Simulation summary

At the GGA-PBEsol level, chalcopyrite AgGaSe2 [#122] (+0.8% strain applied along the [110] axis) shows a volume per atom of 24 Å³/atom. Experimentally, unstrained AgGaSe2 (I-42d) has a volume of 24.26 Å³/atom (diffraction).
According to GGA-PBEsol, HgZn4SSe4 [#160] has a bulk elastic modulus of 63 GPa.
According to HSEsol, ordered PbGe0.5Sn0.5 [#25] has a density of states N(E) averaged over approximately E_F ± 0.2 eV of 0.183 states/eV per atom.
At the PET-OMat-S (machine-learned potential) level, α-ZrSi shows a ΔE_f of -0.9 eV/atom. As measured, it has a formation enthalpy of -37 kcal/mol (FeB type, 298 K).
At the GGA-PBEsol level, Zn3PCl2I [Pm] shows a low-frequency dielectric constant of 9.
According to HSE06, RbAu2PS4 [#23] (in the unit cell of RbAu2PSe4) has a lowest optical phonon frequency at Γ (imaginary shown as negative) of 21.80 1/cm.
According to r²SCAN, Al2In2PAsSb2 [#42] (+2% strain applied along the [100] axis) has a lowest optical phonon frequency at Γ (imaginary shown as negative) of 64.47 1/cm.
According to SevenNet-0 (machine-learned potential), AgAsO3 [#12] has a volume per atom of 13 Å³/atom. In experiments on AgAsO3 (Pca21), the volume is 13.57 Å³/atom (diffraction).